Relaxed structures from a DFT study of Ag on Ti's site in BaTiO3 (P4mm)

They can include metastable forms and reference structures, such as a clean host or a free molecule. Learned potentials proposed many of the starting structures, and made any amorphous part.

A periodic cell (AgBa12O36Ti11, charge -3), relaxed in r2SCAN with forces of up to 0.27 eV/Å left:
60
Lattice="-3.972 -7.944 -4.1134 3.972 -7.944 4.1134 -7.944 3.972 4.1134" pbc="T T T"
Ti -5.988 -5.958 -2.145
O -1.977 -11.973 -1.981
O -1.986 -8.194 -1.972
O -5.995 -7.941 -2.007
O -7.997 -5.928 -1.973
O -4.211 -5.93 -1.929
Ba -3.954 -7.93 -0.051
O -5.94 -9.911 -0.004
Ba -3.93 -3.994 -0.044
Ba -7.977 -3.947 -0.002
O -2.011 -13.889 0.095
O -1.957 -9.974 0.111
O -6.006 -5.926 0.121
O -5.92 -2.005 0.058
O -1.975 -1.938 0.135
O -2.007 -5.979 0.282
Ti -5.926 -2.004 1.934
Ti -5.949 -9.929 2.001
O -3.947 -9.905 2.029
Ti -1.992 -9.937 1.968
O -5.943 -7.919 2.044
Ti -9.939 -6.004 1.956
Ti -5.964 -5.962 1.969
Ag -9.931 -1.989 1.97
Ti -1.986 -1.99 2.024
O -2.037 -11.88 2.123
O -0.01 -9.871 2.088
O 1.999 -7.887 2.14
O -7.924 -6.017 2.112
Ti -1.993 -5.972 2.058
O -0.002 -5.967 2.139
O -5.91 -3.987 2.096
O -1.998 -3.98 2.139
O -0.001 -2.052 2.087
O -7.706 -1.989 2.146
O -3.931 -2.001 2.11
O -5.913 0.011 2.084
O 2.002 -11.666 2.157
O -2.002 -7.962 2.16
O -3.994 -5.982 2.159
O -5.953 -9.927 3.828
Ba -7.926 -11.884 4.123
Ba -7.921 -7.982 4.119
Ba -4.001 -7.973 4.124
Ba 0.013 -7.947 4.102
Ba -3.953 -3.956 4.095
Ba -0.01 -3.964 4.097
Ba -7.988 -3.942 4.053
Ba -7.994 -0.029 4.06
Ba -3.956 -0.017 4.083
O -1.995 -5.986 4.224
O -5.974 -5.91 4.194
O -5.947 -1.989 4.226
O -5.972 1.935 4.179
Ti -1.99 -5.968 6.095
Ti -5.969 -5.912 6.08
O -1.971 -3.984 6.148
Ti -5.955 -1.985 6.08
O -3.948 -5.892 6.221
O -3.986 -1.982 6.154

A periodic cell (AgBa12O36Ti11, charge -1), relaxed in r2SCAN with forces of up to 0.29 eV/Å left:
60
Lattice="-3.972 -7.944 -4.1134 3.972 -7.944 4.1134 -7.944 3.972 4.1134" pbc="T T T"
Ti -6.003 -5.96 -2.152
O -1.986 -11.922 -2.012
O -3.961 -9.95 -2.031
O -1.985 -8.027 -2.033
O -5.957 -7.94 -2.014
O -7.92 -5.963 -2.01
O -4.016 -5.978 -2.026
Ag -1.995 -5.971 -2.048
O -1.996 -3.918 -2.014
Ba -3.972 -7.939 -0.015
Ba -0.037 -7.932 -0.028
Ba -7.966 -3.955 -0.033
Ba -3.952 -3.988 -0.012
Ba -0.047 -3.992 -0.017
O -1.984 -13.896 0.1
O -1.955 -9.94 0.092
O -9.93 -5.978 0.085
O -5.959 -5.928 0.097
O -5.957 -2.012 0.091
O -1.986 -1.994 0.117
O -1.995 -5.986 0.317
Ti -5.97 -5.97 1.949
Ti -5.935 -2.009 1.948
Ti -5.989 -9.939 2.005
O -3.944 -9.94 2.008
Ti -2.017 -9.937 1.959
O -5.967 -7.921 2.026
Ti -9.928 -5.991 1.951
Ti -1.956 -2.005 2.044
O -1.976 -11.918 2.111
O 0.009 -9.923 2.104
O 1.99 -7.955 2.115
O -7.942 -5.977 2.094
Ti -2.014 -5.979 2.086
O -5.974 -3.972 2.115
O -7.915 -1.98 2.068
O -4.018 -1.999 2.083
O -5.963 -0.015 2.116
O -1.987 -7.984 2.167
O -4.003 -5.965 2.167
O 0.018 -5.973 2.161
O -1.992 -3.975 2.153
O -5.963 -9.943 3.807
Ba -7.943 -7.977 4.097
Ba -4.013 -7.984 4.098
Ba 0.01 -7.966 4.122
Ba 3.96 -7.93 4.104
Ba -3.985 -3.962 4.09
Ba -0.007 -3.975 4.107
O -1.988 -1.975 4.061
Ba -3.968 -0.018 4.07
O -1.997 -6.006 4.234
O -5.982 -5.949 4.23
O -6.006 -1.995 4.218
Ti -2.046 -5.977 6.087
Ti -6.008 -5.934 6.093
O -1.989 -4.018 6.134
Ti -5.99 -1.986 6.069
O -4.008 -1.996 6.126
O -3.961 -5.96 6.221

A periodic cell (AgBa12O36Ti11, charge -1, atomic moments summing to 2 μB), relaxed in r2SCAN with forces of up to 0.17 eV/Å left:
60
Lattice="-3.972 -7.944 -4.1134 3.972 -7.944 4.1134 -7.944 3.972 4.1134" pbc="T T T"
Ti -5.998 -5.964 -2.157
Ag -1.995 -5.97 -2.057
O -1.985 -11.944 -1.996
O -1.994 -8.093 -2.015
O -5.989 -7.966 -2
O -7.96 -5.958 -2.008
O -4.116 -5.973 -2.003
Ba -3.991 -7.961 -0.03
Ba -7.981 -3.966 -0.02
Ba -3.973 -3.986 -0.039
O -2.019 -13.907 0.098
O -1.978 -9.952 0.105
O -5.956 -9.933 0.1
O -9.94 -6.004 0.076
O -5.983 -5.952 0.113
O -5.928 -2.002 0.079
O -1.984 -1.978 0.121
O -1.999 -5.967 0.177
Ti -9.942 -5.997 1.946
Ti -5.943 -2.009 1.941
Ti -5.995 -9.939 2.013
Ti -2.021 -9.948 1.961
Ti -5.982 -5.968 1.963
Ti -2.021 -5.979 2.034
Ti -1.989 -1.995 1.979
O -5.946 -11.936 2.069
O -2.009 -11.906 2.112
O 1.993 -11.788 2.105
O -3.945 -9.923 2.069
O 0.006 -9.901 2.089
O -5.953 -7.937 2.078
O -1.992 -7.949 2.128
O 1.995 -7.93 2.12
O -7.939 -5.997 2.1
O -3.98 -5.979 2.12
O 0.002 -5.968 2.106
O -5.934 -3.987 2.096
O -2.002 -3.985 2.123
O -7.815 -1.99 2.087
O -3.962 -2.005 2.101
O -0.01 -2.032 2.094
O -5.931 0.004 2.085
O -5.956 -9.948 3.998
Ba -7.936 -11.904 4.103
Ba -7.938 -7.974 4.101
Ba -4.015 -7.977 4.105
Ba -0.006 -7.954 4.089
Ba -7.967 -3.977 4.072
Ba -3.98 -3.969 4.095
Ba -0.025 -3.974 4.094
Ba -7.966 -0.014 4.074
Ba -3.976 -0.019 4.083
O -1.995 -5.976 4.189
O -5.969 -5.928 4.2
O -5.965 -1.992 4.217
Ti -2.022 -5.978 6.077
Ti -5.997 -5.937 6.06
Ti -5.991 -1.994 6.066
O -3.949 -5.936 6.209
O -3.983 -1.991 6.185

A periodic cell (AgBa12O36Ti11, charge +1), relaxed in r2SCAN with forces of up to 0.26 eV/Å left:
60
Lattice="-3.972 -7.944 -4.1134 3.972 -7.944 4.1134 -7.944 3.972 4.1134" pbc="T T T"
Ti -6.035 -5.958 -2.159
O -1.988 -11.909 -2.013
O -3.976 -9.947 -2.03
O -5.97 -7.971 -2.005
O -1.98 -7.997 -2.006
O -7.924 -5.969 -2.029
O -4.013 -6.002 -2.012
Ag -1.994 -5.974 -2.021
O -2.007 -3.951 -2.023
Ba -0.015 -11.943 -0.006
Ba -3.985 -7.953 -0.014
Ba -0.035 -7.944 -0.031
Ba -7.959 -3.971 -0.016
Ba -3.98 -3.995 -0.026
O -2.005 -13.909 0.104
O -5.961 -9.943 0.105
O -1.995 -9.939 0.113
O -9.935 -5.98 0.087
O -5.97 -5.968 0.114
O -1.994 -5.954 0.094
O -5.949 -1.997 0.091
O -1.979 -1.992 0.091
Ti -5.989 -9.932 1.929
Ti -9.928 -6.022 1.947
Ti -5.903 -2.02 1.939
Ti -1.948 -1.995 1.928
Ti -2.024 -9.955 1.96
Ti -5.986 -5.971 1.954
O -5.955 -11.933 2.093
O -1.985 -11.922 2.112
O -7.948 -9.94 2.092
O -3.97 -9.938 2.098
O 0.009 -9.925 2.095
O -5.964 -7.958 2.11
O 1.992 -7.963 2.102
O -1.982 -7.931 2.106
O -7.947 -5.979 2.101
O -3.966 -5.967 2.102
Ti -2.029 -5.987 2.077
O 0.01 -5.963 2.092
O -5.962 -3.976 2.109
O -1.993 -3.968 2.099
O -7.908 -1.97 2.083
O -4.002 -1.991 2.08
O -5.953 0.017 2.092
Ba -7.945 -11.896 4.109
Ba -3.996 -7.98 4.099
Ba -0.012 -7.956 4.092
Ba -3.978 -3.969 4.073
Ba -0.011 -3.974 4.089
Ba -7.969 -0.027 4.08
Ba -3.968 -0.012 4.069
O -5.96 -9.953 4.181
O -1.993 -5.954 4.156
O -5.964 -5.947 4.218
O -5.963 -1.989 4.224
Ti -2.057 -5.979 6.085
Ti -6.011 -5.907 6.067
Ti -5.99 -1.99 6.062
O -3.952 -5.96 6.197

A periodic cell (AgBa12O36Ti11, charge -2, atomic moments summing to 1 μB), relaxed in r2SCAN:
60
Lattice="-3.972 -7.944 -4.1134 3.972 -7.944 4.1134 -7.944 3.972 4.1134" pbc="T T T"
Ti -5.972 -5.955 -2.146
Ag -1.989 -5.958 -2.057
O -1.98 -11.944 -1.995
O -3.959 -9.966 -2.024
O -1.981 -8.102 -2.016
O -5.977 -7.933 -2.008
O -7.966 -5.944 -1.994
O -4.117 -5.948 -1.993
O -5.948 -9.909 -0.013
Ba -3.964 -7.937 -0.029
Ba -7.975 -3.951 -0.018
Ba -3.945 -3.979 -0.022
Ba -0.032 -3.983 -0.025
O -1.999 -13.889 0.102
O -1.953 -9.946 0.102
O -9.932 -5.994 0.076
O -5.974 -5.923 0.108
O -5.933 -2.004 0.082
O -1.976 -1.966 0.13
O -1.999 -5.977 0.304
Ti -5.947 -2.001 1.948
Ti -5.956 -9.932 2.014
O -3.942 -9.918 2.022
Ti -1.99 -9.933 1.965
O -5.949 -7.913 2.032
Ti -9.933 -5.981 1.954
Ti -5.963 -5.962 1.964
Ti -1.983 -1.993 2.037
O -2.007 -11.893 2.116
O 1.993 -11.759 2.118
O 0 -9.896 2.1
O 1.993 -7.913 2.128
O -7.929 -5.989 2.104
Ti -1.994 -5.971 2.079
O -5.933 -3.973 2.105
O -7.803 -1.985 2.093
O -3.959 -1.994 2.098
O -5.934 0.002 2.1
O -1.994 -7.968 2.165
O -3.996 -5.969 2.164
O 0.007 -5.964 2.151
O -1.992 -3.972 2.15
O -5.957 -9.927 3.832
Ba -7.926 -11.894 4.107
Ba -7.916 -7.969 4.1
Ba -4.012 -7.974 4.11
Ba 0.015 -7.957 4.108
Ba -7.965 -3.957 4.079
Ba -3.973 -3.959 4.102
Ba -0.002 -3.963 4.101
Ba -3.965 -0.01 4.087
O -1.994 -5.991 4.232
O -5.973 -5.922 4.214
O -5.977 -1.986 4.218
Ti -1.996 -5.968 6.095
Ti -5.971 -5.932 6.085
O -1.977 -3.994 6.142
Ti -5.962 -1.983 6.072
O -3.997 -1.985 6.144
O -3.956 -5.925 6.224

A periodic cell (AgBa12O36Ti11, atomic moments summing to 1 μB), relaxed in r2SCAN with forces of up to 0.21 eV/Å left:
60
Lattice="-3.972 -7.944 -4.1134 3.972 -7.944 4.1134 -7.944 3.972 4.1134" pbc="T T T"
Ti -6.024 -5.962 -2.155
Ag -1.996 -5.97 -2.059
O -1.988 -11.915 -2.01
O -3.975 -9.952 -2.021
O -5.962 -7.96 -1.998
O -1.986 -8.012 -2.029
O -7.917 -5.971 -2.013
O -4.01 -5.987 -2.029
Ba -3.981 -7.951 -0.018
Ba -0.037 -7.942 -0.035
Ba -7.959 -3.962 -0.03
Ba -3.969 -3.993 -0.023
Ba -0.037 -3.998 -0.029
O -1.996 -13.907 0.104
O -5.958 -9.933 0.086
O -1.974 -9.938 0.102
O -9.937 -5.985 0.09
O -5.961 -5.949 0.103
O -5.944 -2.002 0.094
O -1.984 -1.992 0.113
O -1.993 -5.958 0.218
Ti -5.919 -2.017 1.944
Ti -6.001 -9.94 1.984
Ti -2.027 -9.949 1.958
Ti -9.928 -6.006 1.951
Ti -5.977 -5.975 1.951
Ti -1.957 -2.001 1.967
O -1.974 -11.92 2.109
O 1.976 -11.871 2.085
O -3.944 -9.933 2.062
O 0.014 -9.921 2.099
O -1.98 -7.952 2.134
O 1.99 -7.955 2.108
O -5.963 -7.93 2.073
O -7.946 -5.975 2.093
O -3.982 -5.966 2.135
Ti -2.029 -5.99 2.056
O 0.017 -5.963 2.125
O -5.965 -3.972 2.111
O -1.993 -3.96 2.138
O -7.912 -1.978 2.07
O -4.004 -1.992 2.092
O -5.957 0.001 2.107
O -5.959 -9.951 3.96
Ba -7.954 -7.973 4.099
Ba -4.002 -7.982 4.092
Ba -0.005 -7.956 4.104
Ba 3.963 -7.928 4.104
Ba -3.98 -3.969 4.085
Ba -0.017 -3.976 4.108
Ba -3.965 -0.018 4.075
O -1.995 -5.978 4.203
O -5.974 -5.944 4.214
O -5.985 -1.991 4.22
Ti -2.055 -5.979 6.081
Ti -6.013 -5.927 6.061
Ti -6 -1.994 6.068
O -3.958 -5.961 6.211
O -1.984 -4.006 6.182
O -3.99 -1.994 6.17

A periodic cell (AgBa26O78Ti25, charge -3), relaxed in r2SCAN with forces of up to 0.13 eV/Å left:
130
Lattice="11.9159 3.972 0 0 11.9159 -4.1134 3.972 0 12.3402" pbc="T T T"
O 5.999 13.902 -4.058
Ti 1.981 9.904 -2.199
Ti 5.944 9.948 -2.17
Ti 9.924 9.94 -2.152
Ti 9.932 13.919 -2.172
O 1.99 7.89 -2.018
O 5.969 7.929 -2.015
O 4.009 9.877 -2.038
O 7.956 9.904 -2.014
O 11.911 9.912 -2.011
O 1.994 11.674 -1.984
O 6.013 11.88 -2.034
O 9.926 11.897 -2.015
O 8.008 13.883 -2.001
O 11.901 13.853 -2.036
O 1.991 1.983 -0.297
Ba 3.954 11.958 -0.059
Ba 3.935 3.944 -0.013
Ba 7.934 3.976 -0.047
Ba 11.953 7.919 -0.011
Ba 3.972 7.954 -0.043
Ba 7.931 7.959 -0.04
Ba 7.936 11.932 -0.028
Ba 11.911 11.925 -0.045
O 1.982 5.996 0.058
O 5.944 5.964 0.083
O 9.888 5.968 0.051
O 1.988 9.911 0.117
O 5.948 9.946 0.087
O 9.929 9.94 0.09
O 9.955 13.925 0.097
Ti 5.992 1.994 1.938
Ti 1.987 6.001 1.926
Ti 5.948 5.961 1.94
Ti 9.888 5.961 1.927
Ti 5.949 9.939 1.944
Ti 9.933 9.928 1.938
Ti 9.93 13.908 1.948
Ag 1.981 1.997 1.982
Ti 1.982 9.943 1.951
O 4.222 1.978 2.139
O 6 4.005 2.075
O 9.884 3.958 2.077
O 3.99 6.029 2.087
O 7.881 5.995 2.114
O 11.658 5.983 2.143
O 1.983 8.021 2.137
O 5.962 7.98 2.081
O 9.873 7.997 2.082
O 3.979 9.96 2.095
O 7.934 9.971 2.09
O 11.879 10 2.084
O 5.953 11.921 2.087
O 9.918 11.948 2.091
O 11.917 13.931 2.098
O 1.983 4.234 2.153
Ba 11.941 4.006 4.046
Ba 3.955 3.946 4.055
Ba 7.929 3.972 4.088
Ba 11.935 7.93 4.051
Ba 3.971 7.957 4.08
Ba 7.934 7.955 4.075
Ba 3.984 11.924 4.088
Ba 7.935 11.93 4.07
Ba 11.912 11.932 4.079
O 5.999 1.994 4.248
O 5.937 5.963 4.21
O 9.885 5.968 4.239
O 5.957 9.913 4.201
O 9.935 9.935 4.218
O 13.894 9.977 4.248
O 9.963 13.908 4.21
O 13.91 13.915 4.239
O 1.968 2.001 4.394
Ti 5.948 1.988 6.134
Ti 5.95 5.96 6.062
Ti 9.929 5.957 6.07
Ti 5.953 9.942 6.066
Ti 9.928 9.932 6.066
Ti 13.9 9.927 6.074
O 5.962 11.888 6.131
Ti 9.917 13.906 6.07
Ti 13.898 13.91 6.081
O 3.976 2.002 6.242
O 7.974 2.008 6.21
O 5.953 3.999 6.2
O 9.929 3.99 6.215
O 3.967 5.967 6.216
O 7.929 5.969 6.221
Ti 13.898 5.96 6.162
O 5.957 7.943 6.191
O 9.926 7.959 6.219
O 3.981 9.941 6.219
O 7.951 9.94 6.212
O 11.91 9.941 6.218
O 9.931 11.918 6.215
O 13.905 11.932 6.238
O 11.936 13.908 6.208
O 13.896 3.978 6.263
O 11.878 5.974 6.254
O 13.894 7.981 6.26
O 5.974 1.991 8.204
Ba 3.985 3.977 8.203
Ba 7.934 3.968 8.19
Ba 11.907 3.973 8.204
Ba 3.969 7.944 8.185
Ba 7.944 7.944 8.181
Ba 11.906 7.955 8.206
Ba 11.919 11.916 8.188
Ba 7.911 11.954 8.213
O 5.953 5.98 8.308
O 9.912 5.961 8.337
O 13.868 5.969 8.348
O 5.963 9.898 8.264
O 9.933 9.933 8.318
O 13.901 9.936 8.34
O 13.91 13.91 8.315
Ti 5.955 1.995 10.225
O 7.986 1.985 10.25
O 5.961 3.994 10.247
Ti 5.954 5.961 10.174
Ti 9.92 5.965 10.188
Ti 13.903 5.967 10.209
O 3.94 1.985 10.251
O 9.927 3.969 10.334
O 13.909 3.978 10.348
O 7.946 5.943 10.329
O 11.899 5.952 10.321
O 13.906 7.94 10.344
Ba 4.01 0.037 12.327

A periodic cell (AgBa26O78Ti25, charge -1), relaxed in r2SCAN:
130
Lattice="11.9159 3.972 0 0 11.9159 -4.1134 3.972 0 12.3402" pbc="T T T"
Ti 1.994 9.904 -2.174
Ti 5.948 9.94 -2.156
Ti 9.926 9.932 -2.154
Ti 9.951 13.906 -2.16
O 5.952 7.947 -2.009
O 1.985 7.976 -2.023
O 3.976 9.935 -2.012
O 7.945 9.933 -2.007
O 11.919 9.942 -2.014
O 1.982 11.867 -2.033
O 5.959 11.911 -2.008
O 9.922 11.925 -2.005
O 7.933 13.902 -2.017
O 11.908 13.905 -2.018
O 1.991 1.988 -0.322
Ba 3.944 3.938 -0.038
Ba 7.93 3.965 -0.042
Ba 3.966 7.949 -0.041
Ba 7.934 7.949 -0.037
Ba 11.944 7.915 -0.037
Ba 3.963 11.95 -0.022
Ba 7.925 11.929 -0.022
Ba 11.913 11.918 -0.041
O 5.966 1.984 0.105
O 1.983 5.97 0.089
O 5.945 5.95 0.105
O 9.916 5.956 0.083
O 1.985 9.937 0.112
O 5.946 9.929 0.098
O 9.937 9.925 0.1
O 9.943 13.91 0.096
Ti 1.973 5.983 1.938
Ti 5.923 5.956 1.95
Ti 9.893 5.955 1.939
Ti 5.947 9.934 1.949
Ti 9.927 9.925 1.94
Ti 9.921 13.902 1.947
Ti 5.984 1.987 1.967
Ti 1.977 9.961 1.956
Ag 1.982 1.987 2.055
O 4.022 1.988 2.083
O 1.988 4.028 2.079
O 5.963 3.982 2.1
O 9.918 3.969 2.099
O 3.977 5.958 2.098
O 7.959 5.96 2.091
O 11.856 5.959 2.072
O 1.986 7.924 2.1
O 5.961 7.935 2.089
O 9.926 7.949 2.094
O 3.971 9.919 2.098
O 7.946 9.929 2.091
O 11.912 9.93 2.094
O 5.952 11.895 2.085
O 9.935 11.914 2.09
O 7.974 13.901 2.081
O 11.928 13.896 2.094
O 13.897 15.86 2.161
Ba 3.965 3.944 4.094
Ba 7.927 3.962 4.094
Ba 11.928 3.994 4.081
Ba 3.965 7.941 4.082
Ba 7.943 7.943 4.075
Ba 11.928 7.929 4.079
Ba 3.982 11.914 4.091
Ba 7.936 11.923 4.064
Ba 11.912 11.915 4.077
O 5.953 1.988 4.223
O 5.952 5.961 4.203
O 9.931 5.962 4.221
O 5.956 9.901 4.19
O 9.935 9.927 4.217
O 13.897 9.924 4.227
O 9.961 13.899 4.201
O 13.903 13.89 4.226
O 1.963 1.991 4.431
Ti 5.952 9.931 6.04
Ti 9.911 13.895 6.05
Ti 5.939 1.988 6.15
Ti 5.955 5.961 6.055
Ti 9.934 5.957 6.068
Ti 9.923 9.931 6.059
Ti 13.896 9.921 6.071
O 5.959 11.883 6.113
Ti 13.891 13.899 6.068
O 5.955 3.992 6.197
O 9.935 3.973 6.211
O 3.97 5.961 6.209
O 7.939 5.962 6.208
Ti 13.893 5.97 6.195
O 5.958 7.941 6.196
O 9.928 7.952 6.216
O 3.979 9.932 6.212
O 7.945 9.934 6.206
O 11.911 9.934 6.216
O 9.932 11.918 6.211
O 13.902 11.919 6.224
O 11.933 13.903 6.214
O 3.973 1.988 6.257
O 11.877 5.964 6.274
O 13.893 7.974 6.28
O 5.976 1.988 8.172
Ba 3.984 3.977 8.205
Ba 7.935 3.962 8.18
Ba 11.898 3.964 8.212
Ba 3.971 7.946 8.181
Ba 7.942 7.947 8.181
Ba 11.898 7.958 8.216
Ba 7.919 11.945 8.193
Ba 11.908 11.919 8.191
O 5.957 5.994 8.314
O 9.907 5.961 8.341
O 13.861 5.96 8.348
O 5.961 9.925 8.317
O 9.92 9.94 8.339
O 13.9 9.943 8.347
O 13.907 13.909 8.338
O 3.938 1.987 10.233
Ti 5.949 1.969 10.22
O 7.986 1.984 10.232
O 5.958 4.014 10.228
Ti 5.96 5.932 10.158
Ti 9.92 5.956 10.181
Ti 13.899 5.956 10.196
O 9.923 3.973 10.326
O 13.902 3.975 10.335
O 7.933 5.968 10.331
O 11.896 5.962 10.332
O 13.901 7.95 10.336
Ba 4.003 0.023 12.306

A periodic cell (AgBa26O78Ti25, charge +1), relaxed in r2SCAN with forces of up to 0.10 eV/Å left:
130
Lattice="11.9159 3.972 0 0 11.9159 -4.1134 3.972 0 12.3402" pbc="T T T"
Ti 1.997 9.863 -2.156
Ti 5.957 9.929 -2.158
Ti 9.925 9.92 -2.156
Ti 9.97 13.896 -2.164
O 5.956 7.94 -2.001
O 1.981 7.967 -2.006
O 3.968 9.926 -1.999
O 7.946 9.921 -2.004
O 11.919 9.928 -1.998
O 1.972 11.882 -1.992
O 5.963 11.912 -1.996
O 9.922 11.917 -2.005
O 7.922 13.898 -2.008
O 11.904 13.895 -2.004
Ba 0.012 0.018 -0.002
Ba 3.953 3.948 0.004
Ba 7.938 3.971 -0.04
Ba 3.976 7.945 -0.028
Ba 7.934 7.945 -0.034
Ba 11.92 7.922 0.004
Ba 3.97 11.916 -0.022
Ba 7.945 11.905 -0.023
Ba 11.899 11.911 -0.025
O 1.982 1.984 0.111
O 5.969 1.984 0.115
O 1.983 5.972 0.116
O 5.958 5.955 0.123
O 9.912 5.954 0.099
O 1.98 9.924 0.119
O 5.953 9.929 0.124
O 9.927 9.921 0.12
O 9.924 13.9 0.117
Ti 6.025 1.982 1.96
Ti 1.962 6.018 1.964
Ti 5.91 5.952 1.958
Ti 9.858 5.952 1.954
Ti 5.954 9.925 1.961
Ti 9.918 9.919 1.957
Ti 1.979 9.966 1.955
Ti 9.922 13.894 1.956
Ag 1.981 1.983 2.112
O 4 1.983 2.12
O 1.989 4.002 2.124
O 5.966 3.976 2.119
O 9.918 3.964 2.113
O 3.98 5.96 2.114
O 7.966 5.956 2.106
O 11.879 5.96 2.116
O 1.984 7.92 2.111
O 5.962 7.936 2.116
O 9.92 7.94 2.116
O 3.963 9.92 2.113
O 7.941 9.929 2.112
O 11.914 9.931 2.115
O 5.949 11.913 2.115
O 9.925 11.913 2.112
O 11.92 13.895 2.11
O 13.899 15.879 2.112
Ba 3.967 3.966 4.098
Ba 7.943 3.969 4.098
Ba 11.904 3.975 4.096
Ba 3.972 7.948 4.099
Ba 7.936 7.946 4.096
Ba 11.904 7.941 4.098
Ba 3.973 11.899 4.095
Ba 7.944 11.903 4.089
Ba 11.902 11.918 4.095
O 1.98 1.981 4.228
O 5.959 1.982 4.228
O 5.959 5.952 4.231
O 9.922 5.954 4.231
O 5.954 9.929 4.244
O 9.924 9.926 4.239
O 13.901 9.93 4.226
O 9.922 13.897 4.24
O 13.9 13.897 4.229
Ti 5.954 1.978 6.062
Ti 5.948 5.952 6.069
Ti 9.915 5.955 6.071
Ti 5.951 9.921 6.086
Ti 9.914 9.931 6.078
Ti 13.889 9.934 6.065
Ti 9.925 13.895 6.08
Ti 13.9 13.904 6.069
O 3.961 1.978 6.225
O 7.937 1.981 6.223
O 5.953 3.964 6.227
O 9.931 3.967 6.227
O 3.972 5.95 6.221
O 11.924 5.95 6.229
O 7.946 5.951 6.224
Ti 13.891 5.97 6.162
O 5.956 7.937 6.226
O 9.929 7.938 6.229
O 13.9 7.931 6.226
O 3.969 9.931 6.229
O 7.94 9.93 6.231
O 11.918 9.925 6.223
O 5.954 11.924 6.225
O 9.923 11.915 6.23
O 13.902 11.91 6.222
O 11.917 13.902 6.221
Ba 3.97 3.977 8.202
Ba 7.947 3.966 8.198
Ba 11.898 3.959 8.209
Ba 3.967 7.928 8.192
Ba 7.946 7.933 8.198
Ba 11.9 7.947 8.206
Ba 7.927 11.931 8.232
Ba 11.917 11.906 8.194
O 5.955 1.981 8.338
O 9.922 5.952 8.346
O 13.901 5.953 8.293
O 5.952 9.916 8.341
O 9.926 9.928 8.347
O 13.902 9.921 8.345
O 13.9 13.901 8.343
O 5.957 5.95 8.358
Ti 5.955 1.966 10.155
Ti 5.953 5.909 10.195
Ti 9.913 5.95 10.185
Ti 13.892 5.955 10.191
O 3.97 1.986 10.319
O 7.93 1.988 10.336
O 5.953 3.97 10.338
O 9.923 3.973 10.343
O 13.903 3.98 10.323
O 7.935 5.957 10.344
O 11.925 5.955 10.318
O 13.905 7.931 10.325

A periodic cell (AgBa26O78Ti25, charge -2, atomic moments summing to 1 μB), relaxed in r2SCAN with forces of up to 0.17 eV/Å left:
130
Lattice="11.9159 3.972 0 0 11.9159 -4.1134 3.972 0 12.3402" pbc="T T T"
O 5.985 13.897 -4.026
Ti 1.984 9.917 -2.177
Ti 5.945 9.938 -2.156
Ti 9.933 13.909 -2.162
Ti 9.926 9.931 -2.148
O 1.989 7.925 -2.013
O 5.962 7.937 -2.005
O 3.992 9.902 -2.015
O 7.949 9.918 -2.004
O 11.914 9.925 -2.006
O 1.987 11.766 -2.011
O 5.988 11.896 -2.009
O 9.925 11.908 -2.003
O 7.973 13.891 -2.002
O 11.907 13.873 -2.018
O 1.99 1.984 -0.286
Ba 3.946 3.944 -0.02
Ba 7.936 3.968 -0.032
Ba 3.969 7.948 -0.033
Ba 7.933 7.949 -0.031
Ba 11.941 7.922 -0.02
Ba 3.964 11.941 -0.026
Ba 7.938 11.925 -0.021
Ba 11.914 11.92 -0.034
O 1.982 5.984 0.084
O 5.945 5.956 0.101
O 9.899 5.961 0.075
O 1.988 9.926 0.122
O 5.952 9.933 0.101
O 9.932 9.931 0.103
O 9.947 13.912 0.104
Ti 1.982 5.974 1.941
Ti 9.905 5.957 1.939
Ti 9.931 9.926 1.946
Ti 5.97 1.984 1.957
Ti 5.944 5.954 1.951
Ti 1.983 9.939 1.963
Ti 5.951 9.931 1.952
Ti 9.931 13.902 1.951
Ag 1.981 1.988 2.052
O 4.122 1.983 2.107
O 5.983 3.989 2.099
O 9.9 3.962 2.097
O 1.984 4.128 2.111
O 3.981 5.994 2.102
O 7.915 5.973 2.107
O 11.755 5.965 2.102
O 1.985 7.977 2.122
O 5.961 7.955 2.093
O 9.897 7.968 2.098
O 3.977 9.936 2.104
O 7.941 9.944 2.098
O 11.897 9.965 2.101
O 5.957 11.904 2.098
O 9.929 11.927 2.101
O 11.921 13.91 2.104
Ba 3.964 3.951 4.087
Ba 7.933 3.967 4.093
Ba 11.926 3.988 4.077
Ba 3.966 7.942 4.085
Ba 7.938 7.942 4.078
Ba 11.923 7.932 4.079
Ba 3.982 11.914 4.096
Ba 7.941 11.921 4.073
Ba 11.92 11.917 4.086
O 5.946 5.961 4.216
O 9.912 5.963 4.237
O 5.958 9.903 4.204
O 9.935 9.926 4.226
O 13.896 9.941 4.243
O 9.964 13.898 4.21
O 13.905 13.897 4.241
O 5.973 1.987 4.251
O 1.966 1.992 4.412
Ti 5.949 1.984 6.147
Ti 5.95 5.957 6.066
Ti 9.927 5.955 6.079
Ti 5.956 9.928 6.059
Ti 9.926 9.929 6.07
Ti 13.897 9.923 6.081
O 5.962 11.878 6.136
Ti 9.922 13.897 6.063
Ti 13.9 13.903 6.082
O 7.972 1.991 6.211
O 5.957 3.992 6.21
O 9.934 3.977 6.221
O 3.97 5.963 6.221
O 7.937 5.964 6.222
Ti 13.895 5.959 6.181
O 5.958 7.938 6.204
O 9.926 7.951 6.224
O 3.978 9.93 6.223
O 7.95 9.93 6.215
O 11.912 9.935 6.225
O 9.935 11.912 6.22
O 13.903 11.92 6.238
O 11.931 13.9 6.218
O 3.977 1.991 6.259
O 13.896 3.959 6.276
O 11.881 5.965 6.271
O 13.892 7.973 6.275
O 5.976 1.984 8.222
Ba 3.982 3.973 8.209
Ba 7.939 3.963 8.192
Ba 11.904 3.964 8.215
Ba 3.968 7.944 8.195
Ba 7.945 7.945 8.191
Ba 11.897 7.953 8.219
Ba 7.921 11.938 8.206
Ba 11.916 11.917 8.202
O 5.956 5.983 8.316
O 9.913 5.958 8.347
O 13.865 5.962 8.348
O 5.961 9.905 8.3
O 9.929 9.934 8.336
O 13.897 9.938 8.349
O 13.908 13.904 8.331
Ti 5.956 1.98 10.239
Ti 5.956 5.954 10.171
Ti 9.918 5.955 10.192
Ti 13.899 5.959 10.202
O 3.937 1.984 10.256
O 7.986 1.979 10.255
O 5.96 4.002 10.252
O 9.929 3.968 10.338
O 13.903 3.971 10.347
O 7.943 5.953 10.337
O 11.9 5.954 10.333
O 13.901 7.944 10.346
Ba 3.999 0.022 12.321
